At the PBEsol level, the (11-20) CuNiCo surface (space group P3m1) (3.7 Å film) shows a vacuum work function of 4.51 eV.
According to revPBE, the (110) fluorite-type cobalt disilicide surface (space group Fm-3m) (9.4 Å film) has a vacuum work function of 4.80 eV. When CoSi2 (Fm-3m) is measured, the work function is 4.4 eV (approximate mid-value of reported values).
According to r²SCAN, a thin film exposing the (100) face of TiTaSi2 (about 10 Å thick (on the ordered crystal's own axes), with Zr for the outermost Ti) has a vacuum work function of 3.80 eV.
At the LDA level, a neutral Sb vacancy in a sheet of BiSbTe3 (20-atom cell) (remark: doubtful: the cell, or its vacuum, may be too small for this result) shows a vacuum work function of 5.27 eV.
According to RPBE, the (110) SnFe3 surface (space group Fm-3m) (4.2 Å film) has a vacuum work function of 4.09 eV.
At the revPBE+SOC level, a thin film exposing the (010) face of ordered W0.5Mo0.5Si2 (about 8 Å thick ({001} on the underlying tetragonal axes), with Ge for the outermost Si) shows a vacuum work function of 4.27 eV.
According to r²SCAN, the (111) surface of Fe (space group Fm-3m) (3.9 Å film) (remark: doubtful) has a vacuum work function of 5.17 eV. Experimentally, Fe (Im-3m) has a work function of 4.81 eV ((111) face).
At the PBEsol level, the (10-10) MoTiN2 surface (space group P-3m1) (7.4 Å film) shows a vacuum work function of 4.31 eV.
At the PBE level, the (010) surface of Hf2TiC3 (space group Cmmm) (13.5 Å film) shows a vacuum work function of 4.31 eV.
According to LDA, the (311) facet of copper (Cu) (17.0 Å film) has a vacuum work function of 4.84 eV. Experimentally, it has a work function of 4.42 eV ((311) face).
At the PBEsol level, the (010) Co2Fe3 surface (space group Fmmm) (3.9 Å film) shows a vacuum work function of 4.91 eV.
At the PBE level, the (110) Al2CuNi surface (space group P4/mmm) (4.1 Å film) shows a vacuum work function of 4.68 eV.
At the PBEsol level, the (001) alpha-VSr2O4 surface (12.6 Å film) shows a vacuum work function of 1.85 eV.
At the revPBE level, a thin film exposing the (11-20) face of CdAg (about 8 Å thick, with Au for the outermost Ag) shows a vacuum work function of 3.66 eV.
According to PBEsol, the (11-20) facet of dititanium carbide (Ti2C) (space group R-3m) (6.1 Å film) has a vacuum work function of 3.17 eV.
At the PBE level, the (010) SnCuAg2 surface (space group P21/m) (4.6 Å film) shows a vacuum work function of 4.31 eV.
According to PBEsol, the (100) Ga2BAsSb2 surface (space group Imm2) (5.9 Å film) has a vacuum work function of 4.75 eV.
At the PBE level, the (110) surface of Ta (space group Im-3m) (20.9 Å film) shows a vacuum work function of 4.74 eV. In the lab, it shows a work function of 4.8 eV (bcc, (110) face).
According to PBEsol, the (010) CoMnP surface (space group Pnma) (3.4 Å film) has a vacuum work function of 4.61 eV.
According to PBE, the (11-20) θ-tantalum nitride surface (4.4 Å film) has a vacuum work function of 4.17 eV. As measured, TaN (phase not stated) has a work function of 4.3 eV (film, approximate, gate metal).
According to PBE, a thin film exposing the (001) face of chromium dioxide (CrO2) (about 7 Å thick, with S for the outermost O) has a vacuum work function of 5.60 eV.
At the PBE level, the (010) facet of dinickel silicide (Ni2Si) (space group Pnma) (7.4 Å film) shows a vacuum work function of 4.79 eV. Experimentally, Ni2Si (Pnma) has a work function of 4.94 eV.
According to r2SCAN+D3(BJ)+SOC, a sheet of ZrTe2 (space group P-3m1) (2 layers) has a vacuum work function of 4.94 eV.
According to PBEsol, the (010) facet of mohite (dicopper tin trisulfide) (11.4 Å film) has a vacuum work function of 5.00 eV.
At the PBEsol level, a two-dimensional (2D) nanosheet of SbAs3P3I3 (remark: doubtful) shows a vacuum work function of 4.80 eV.
At the PBEsol level, the (010) surface of CoPtGeSi (space group Pmc21) (6.0 Å film) shows a vacuum work function of 4.68 eV.
At the rev-vdW-DF2 level, a (111) film of PdAl2 (about 14 Å thick) shows a vacuum work function of 4.40 eV.
According to PBEsol, the (001) Co2PtSi6 surface (space group Immm) (5.7 Å film) has a vacuum work function of 4.92 eV.
At the WC level, a thin film exposing the (10-10) face of titanium (Ti) (about 13 Å thick, with Ta for the outermost Ti) shows a vacuum work function of 3.82 eV.
According to PBE, the (11-20) PbInTe2 surface (space group R-3m) (9.0 Å film) has a vacuum work function of 4.33 eV.
At the revPBE level, the (111) surface of K (space group Im-3m) (12.1 Å film) shows a vacuum work function of 0.88 eV. Experimentally, K (Im-3m) has a work function of 2.3 eV.
At the PBE level, the (101) L10 AgAu surface (14.4 Å film) shows a vacuum work function of 4.85 eV.